Simulation summary

crystal	symmetry	system	theory	remark	result	lab value
PtS₂ (platinum(IV) sulfide)	P3̄m1	point defect P_S, doped at 1 in 18, biaxially strained by -0.8% in the (0001) plane	DFT-PBEsol	doubtful	net spin magnetisation per cell 0.000 μ_B; highest spin magnetic moment among all atomic sites 0.000 μ_B	-
B2 TiRu	-	point defect Nᵢ×, Ti-rich limit, 32-atom supercell	DFT-PBE	-	formation energy 0.06 eV	-
monoclinic Nb₆C₅	-	-	DFT-PBE	-	ΔHf -0.68 eV per atom	-
ordered PbS₀.₅Se₀.₅	P4/nmm	(100) face, 8.6 Å thick	WC	-	calculated electronic band gap 1.08 eV	bulk PbS0.5Se0.5 (alloy, Fm-3m): band gap = 0.33 eV (300 K)
WMo2Si6	C222	neutral Mo vacancy, 36-atom cell, from the pure elements	DFT-r2SCAN	-	formation energy 3.09 eV	-
mohite (dicopper tin trisulfide)	-	(010) face, 5.7 Å thick	DFT (LDA)	-	calculated electronic band gap 0.00 eV	-
MnPSe₃ (manganese phosphorus triselenide)	C2/m	two-dimensional crystal, 2-layer-thick film	r²SCAN+rVV10	not the ground state	net magnetization 1.00 μB/atom	-
Na6MnCl8	Fm-3m	Mg substituting for Na, 8.33% Mg	DFT-PBE	-	cell length a 11.25 Å; average distance from the impurity site to the 6 nearest atoms 2.579 Å; ΔV_atom/V_atom -1.960 %	-
PbF₄ (lead tetrafluoride)	I4/mmm	two-dimensional crystal, 2-layer-thick film	r²SCAN+D3(BJ)	-	mean NN distance 2.043 Å; distance between the outermost atomic planes 7.838 Å; mean layer spacing 3.932 Å	-
Bi₂Sb₂SeSTe₄	-	point defect Sn_Sb (site 2 of 2) in a sheet, 1/4 substitution	PBEsol+D3	doubtful: it includes the strain energy of another functional's geometry	energy of substitution -0.11 eV	-
NbWS₄	Cm	-	optB86b-vdW	-	DOS near EF (about ±0.2 eV) 0.457 states/eV per atom	-
CoPd	R-3m	(11-20) surface, 8.0 Å film	DFT (LDA)	doubtful: it includes the strain energy of another functional's geometry	surface formation energy 2.38 J/m2	-
Ge₄N₄OS	Cm	point defect V_N× (site 2 of 2), relative to the pure elements, supercell of 30 atoms	DFT (LDA)	-	formation energy 3.07 eV	-
AuInSe₂	R3m	point defect Au_In×, 28-atom simulation cell	DFT-PBEsol	-	DOS near EF (about ±0.4 eV) 0.193 states/eV per atom	-
RuIr	P6̄m2	(112̄0) face, 9.5 Å thick	PW91	-	calculated electronic band gap 0.00 eV	-
zinc-blende cadmium telluride	-	-	DFT-PBEsol	-	largest normal-mode wavenumber at the simulation cell's Brillouin-zone center 160.2 cm^-1	-
SrCaTi₂O₆	I4̄2m	(100) face, 10.9 Å thick	DFT-r2SCAN	-	conduction band minimum below the vacuum level 3.52 eV	-
ordered Ge₁.₅Si₁.₅N₄	Cc	point defect Sb_Ge (site 1 of 3), 1/6 substitution	DFT-PBE	-	cell length a 8.234 Å; cell parameter along the b axis 14.13 Å; c 5.834 Å; average distance from the impurity site to the 4 nearest atoms 2.073 Å; ΔV_atom/V_atom 3.498 %	-
LuF3	P-3c1	(0001) surface, 3.4 Å film	DFT-PBE	-	ionization potential 8.49 eV	-
zhangpeishanite (BaFCl)	-	(100) face, 4.3 Å thick	DFT-r2SCAN	-	mean NN distance 2.713 Å; separation of the film's two opposite outermost atomic planes 2.862 Å; shortest nearest-neighbor distance 2.545 Å	-
HfNbCN	R3m	(112̄0) face, 6.4 Å thick	DFT-PBE	-	workfunction 3.62 eV	-
ordered InSe₀.₅S₀.₅	P6̄m2	-	PBE+D3(BJ)	-	cell length a 3.943 Å; c 16.51 Å	-
M'-yttrium tantalate	-	(010) face, 11.1 Å thick	DFT-PBE	-	surface formation energy 0.58 J/m2	-
ordered Sn₀.₅Si₀.₅O₂	Cmmm	point defect Bi_Sn, +2% biaxial strain in the (001) plane ({001} in the parent tetragonal cell), 1/4 doping	DFT (LDA)	doubtful: it includes the strain energy of another functional's geometry	energy of substitution 3.36 eV	-